Simulation summary

| Formula | Symmetry | Case | Theory | Remark | Result | observed |
|---|---|---|---|---|---|---|
| HfO2 | - | (100)-oriented slab, about 8 Å thick | DFT-PBEsol | - | electron affinity (EA) 3.16 eV | - |
| GeSi2N4 | Pm | neutral Ge vacancy defect (site 2 of 2), 28-atom cell, from the pure elements | PET-OMat-S (machine-learned potential) | - | energy of formation 8.69 eV | - |
| SbNbS4 | P2/m | - | DFT (LDA) | - | mean density of states in a window of roughly ±0.2 eV centred on E_F 0.197 states/eV per atom | - |
| SnSi2CGe2 | P3m1 | (11-20)-oriented surface, 7.6 Å film | DFT-PBEsol | - | IP 4.65 eV | - |
| As4S3Se3 | Cm | free-standing 2D crystal, 3 layers | r2SCAN+rVV10 | - | calculated energy gap 0.77 eV | bulk As4S3Se3 (amorphous): optical gap = 2.0 eV |
| GaAl5As6 | P3m1 | neutral Ga antisite on the As site (site 1 of 6), 48-atom cell | SCAN | doubtful | total magnetic moment per cell 0.222 μ_B; highest spin magnetic moment among all atomic sites 0.026 μ_B | - |
| Sn2GeSiO8 | Cmmm | neutral O vacancy defect (next to 1 Si), 24-atom cell | DFT-PBE | - | largest displacement of a host atom 0.225 Å | - |
| MgGaN | P4/nmm | (100)-oriented surface, 7.9 Å film | DFT-PBEsol | - | surface energy σ 1.51 J m-2 | - |
| AgAlSSe | Cc | (010)-oriented surface, 8.3 Å film | PBE+D3(BJ) | - | calculated smallest direct gap 1.897 eV | - |
| alpha-cristobalite SiO2 | P41212 | (001)-oriented surface, 10.6 Å film | DFT-PBE | - | calculated energy gap 3.64 eV | bulk SiO2 (phase not stated): band gap = 9.0 eV (300 K) |
| LiAsSe2 | C2/m | (110)-oriented surface, 16.2 Å film | HSE06@PBE | doubtful: the cells may differ in a second way, such as a distortion that only some of them made, so their differences needn't come from the stated change | calculated energy gap 0.68 eV | bulk LiAsSe2 (Cc): band gap = 1.11 eV (powder) |
| CaPd2As2 | I4/mmm | (100)-oriented surface, 6.4 Å film | DFT (LDA) | - | E_vac − E_F 4.12 eV | - |
| NbV | Pm-3m | - | PET-OMat-S (machine-learned potential) | - | highest Γ-point phonon frequency of the simulation cell 233.4 cm^-1 | - |
| Si3GeSn2 | Imm2 | (010)-oriented surface, 8.3 Å film, hydrogen-capped | HSE06@PBE | - | calculated smallest direct gap 1.317 eV | - |
| Ga3Sb2P | Imm2 | (010) surface, 6.2 Å film | DFT (r2SCAN) | - | IP 5.06 eV | - |
| zinc-blende GaSb | F-43m | - | DFT-PBEsol | - | cell volume per atom 28.6 Å3/atom | - |
| As2O3 | Fdd2 | sheet, 3 layers | r2SCAN+rVV10 | - | electron affinity (EA) 2.20 eV | - |
| Ga4P2AsSb | R3m | (11-20) surface, 6.0 Å film | DFT (r2SCAN) | - | IP 5.26 eV | - |
| In4SbP3 | P-43m | neutral In vacancy defect, 32-atom cell | DFT-PBE | doubtful | total magnetic moment per cell 0.470 μ_B; highest spin magnetic moment among all atomic sites 0.059 μ_B | - |
| AlPb3 | Pm-3m | - | PET-MAD-S 1.6 (machine-learned potential) | doubtful: the cell and its end members may not have kept one structure | ΔH_mix from the Fm-3m end members Pb and Al 234.3 meV per atom | - |
| MgIn5 | P-62m | - | PET-OMAD-S (machine-learned potential) | - | cell volume per atom 24.7 Å3/atom | - |
| Hg2InGa3Se8 | C2 | - | DFT-PBE | - | hole effective mass m_h* harmonically averaged over directions 0.266 m_e | - |
| D023-ZrGa3 | I4/mmm | (100)-oriented surface, 8.0 Å film | DFT-PBE | - | average nearest-neighbor distance ⟨d_NN⟩ 2.727 Å; geometric slab thickness excluding atomic radii 6.275 Å; shortest interatomic distance 2.580 Å | - |
| YSc2N3 | P2/m | - | DFT-PBEsol | - | cell length a 5.643 Å; unit-cell edge length b 3.260 Å; cell length c 7.979 Å; interaxial angle β in the conventional cell 90.08 degrees | - |